| formula | symmetry | theory | remark | ΔHf [eV/atom] | experimental value |
|---|---|---|---|---|---|
| orthorhombic Pb2Si2CGe3 | Amm2 | DFT (PBE) | - | 0.3 | - |
| monoclinic PtPd3SiGe3 | Pm | MACE-MPA-0 (machine-learned potential) | - | -0.5 | - |
| trigonal Al3Cu2 | P-3m1 | DFT (PBE) | - | -0.2 | - |
| tetragonal PbS2 | I4/mcm | SevenNet-l3i5 (machine-learned potential) | - | -0.3 | - |
| orthorhombic W2MoSi6 | C222 | MACE-MPA-0 (machine-learned potential) | - | -0.4 | - |
| BiBa2NbO6 | P4/mmm | DFT (PBEsol) | - | -2.4 | - |
| rhombohedral Zn2SeTe | R3m | DFT (r2SCAN) | - | -0.7 | - |
| trigonal GaAl2N3 | P3m1 | MACE-MPA-0 (machine-learned potential) | - | -1.1 | - |
| CrNiTi2O6 | R3 | DFT (PBE) | not the ground state | -2.3 | - |
| MnP-type FeP | Pnma | DFT (PBE) | doubtful: it includes the strain energy of another functional's geometry | -0.6 | formation enthalpy -30 kcal/mol (298 K) |
| cubic Cu3Pt | Fm-3m | SevenNet-l3i5 (machine-learned potential) | - | -0.1 | Cu3Pt (Pm-3m): formation enthalpy -43.2 kJ/mol |
| trigonal CuGaOS | P3m1 | SevenNet-l3i5 (machine-learned potential) | - | -0.7 | - |
| trigonal Nb3VC3Si | P3m1 | DFT (PBE) | - | -0.6 | - |
| trigonal PtCo2Si6 | P-3m1 | DFT (PBEsol) | - | -0.6 | - |
| trigonal Si2SeCTe5 | P3m1 | r²SCAN+rVV10 | - | 0.6 | - |
| trigonal CdHgSSe | P3m1 | vdW-DF | - | -0.6 | - |
| ScAgZr2O6 | I-42m | DFT (PBEsol) | - | -2.8 | - |
| orthorhombic LiMg14Ti | Amm2 | revPBE | doubtful: it includes the strain energy of another functional's geometry | 0.1 | - |
| cubic CsRbTiCl6 | F-43m | WC | doubtful: it includes the strain energy of another functional's geometry | -1.9 | - |
| orthorhombic Ge5SSe2Te2 | Imm2 | revPBE | - | -0.2 | - |
| MnNiInSn | F-43m | AM05 | - | 0.3 | - |
| SrSeS | Cc | PBE+D3(BJ) | - | -1.5 | - |
| rhombohedral ZrTiN2 | R-3m | DFT (PBE) | doubtful: it includes the strain energy of another functional's geometry | -1.7 | - |
| NaHSeO4 | P21/c | MACE-MPA-0 (machine-learned potential) | - | -1.2 | NaHSeO4 (phase not stated): formation enthalpy -821.4 kJ/mol (298 K) |